First-principles data

[PBE+D3] MgZnO2 (P3m1), -0.75% uniaxial strain along [0001]: calculated smallest valence-to-conduction band gap at the same k-point = 1.783 eV [experiment: MgZnO2 (alloy, P63mc): band gap 4.5 eV (film)]
[DFT (LDA)] SrLaAlO4 (I4mm): calculated smallest valence-to-conduction band gap at the same k-point = 3.189 eV
[DFT-PBE] galena (PbS) (Fm-3m, cubic): calculated smallest valence-to-conduction band gap at the same k-point = 0.419 eV [experiment: smallest direct gap 0.41 eV (rocksalt, 300 K)]
[HSE06@PBE] ZrSSe, freestanding sheet: calculated smallest valence-to-conduction band gap at the same k-point = 2.351 eV
[HSE06@PBE] Al2LaBO6 (R32, rhombohedral): calculated smallest valence-to-conduction band gap at the same k-point = 4.835 eV
[DFT (LDA)] SnHfSe4 (P-3m1, trigonal), (0001)-plane biaxial strain: -1.6% (remark: doubtful: the gap is so narrow that the bands may be crossed or inverted): calculated smallest valence-to-conduction band gap at the same k-point = 0.734 eV
[DFT-r2SCAN] BN (F-43m, cubic), +2.4% strain along the [110] axis, no transverse cell relaxation: calculated smallest valence-to-conduction band gap at the same k-point = 9.095 eV [experiment: BN (hexagonal (layered), P63/mmc): smallest direct gap 6.42 eV (film, 300 K, photocurrent excitation spectroscopy)]
[PBE+D2] YInAlN3 (C2/m): calculated smallest valence-to-conduction band gap at the same k-point = 1.764 eV
[DFT-PBEsol] TiSrGeO5 (P21/c, monoclinic): calculated smallest valence-to-conduction band gap at the same k-point = 3.044 eV
[HSE06@PBE] Ga6Se5S (Cm, monoclinic): calculated smallest valence-to-conduction band gap at the same k-point = 1.605 eV
[HSE06@PBE] Y2Mg3P4 (P-43m, cubic): calculated smallest valence-to-conduction band gap at the same k-point = 2.516 eV
[DFT-r2SCAN] PdCa4O6 (R-3c, rhombohedral), (0001)-plane biaxial strain: -3.6%: calculated smallest valence-to-conduction band gap at the same k-point = 2.150 eV
[B3LYP] LaNaO2 (R-3m), on the lattice of LaCuO2: calculated smallest valence-to-conduction band gap at the same k-point = 3.450 eV
[WC] AlGaN2 (R3m, rhombohedral), +6.75% shear, axes [11-20] and [1-100]: calculated smallest valence-to-conduction band gap at the same k-point = 2.361 eV
[HSE06@PBE] Hf2CaBaO6 (P4/mmm, tetragonal), P = 3 GPa: calculated smallest valence-to-conduction band gap at the same k-point = 5.498 eV
[GW (G0W0 from PBE)] brucite MgH2O2 (P-3m1), +4.5% shear strain between [0001] and [1-100]: calculated smallest valence-to-conduction band gap at the same k-point = 7.412 eV
[GW (G0W0 from PBE)] 2H-SnS2: calculated smallest valence-to-conduction band gap at the same k-point = 2.498 eV [experiment: smallest direct gap 2.88 eV (CdI2 type (C6), direct transition, optical absorption)]
[optB88-vdW] In3Al5P2As2Sb4 (Cm, monoclinic), (010)-plane biaxial strain: +0.8%: calculated smallest valence-to-conduction band gap at the same k-point = 0.422 eV
[revPBE] NbTaLiNaO6 (R3, rhombohedral), (11-20)-plane biaxial strain: +1.5%: calculated smallest valence-to-conduction band gap at the same k-point = 3.051 eV
[DFT-r2SCAN] Hf2YKO6 (P4/mmm, tetragonal): calculated smallest valence-to-conduction band gap at the same k-point = 3.993 eV
[WC] ZnMg2O3 (I4/mmm, tetragonal), (001)-plane biaxial strain: -0.75%: calculated smallest valence-to-conduction band gap at the same k-point = 3.396 eV
[GW (G0W0 from PBE)] InScN2 (R-3m, rhombohedral), +1.5% uniaxial strain parallel to [0001]: calculated smallest valence-to-conduction band gap at the same k-point = 2.886 eV
[GW (G0W0 from PBE)] Zn2SSe (R3m, rhombohedral): calculated smallest valence-to-conduction band gap at the same k-point = 2.667 eV
[HSE06@PBE] PtSnZr2S8 (C2/m, monoclinic), (100)-plane biaxial strain: +2.4%: calculated smallest valence-to-conduction band gap at the same k-point = 1.277 eV
[PBEsol+D3] gamma-Si3N4: calculated smallest valence-to-conduction band gap at the same k-point = 3.171 eV [experiment: band gap 4.8 eV (c (cubic))]
[DFT-PBEsol] Al3GaN4 (Pm, monoclinic): calculated smallest valence-to-conduction band gap at the same k-point = 3.369 eV [experiment: Al3GaN4 (alloy, P63mc): band gap 5.2 eV (film, doped, 295 K, photoluminescence)]
[HSE06@PBE] Mg4CBr4 (I4/mmm, tetragonal), P = 3 GPa: calculated smallest valence-to-conduction band gap at the same k-point = 1.980 eV
[HSE06+D3(BJ)] Al2AsSb (R3m, rhombohedral): calculated smallest valence-to-conduction band gap at the same k-point = 1.059 eV
[DFT-PBEsol] SnZrHfSe6, freestanding sheet: calculated smallest valence-to-conduction band gap at the same k-point = 0.847 eV
[HSE06@PBE] InAl7P5As3 (Cm): calculated smallest valence-to-conduction band gap at the same k-point = 2.342 eV
[HSE03] Zn6S3Se2Te (P3m1, trigonal): calculated smallest valence-to-conduction band gap at the same k-point = 1.002 eV
[PBE+D3(BJ)-ATM] Hf2SrBaO6 (P4/mmm, tetragonal), +2% uniaxial strain parallel to [010]: calculated smallest valence-to-conduction band gap at the same k-point = 3.747 eV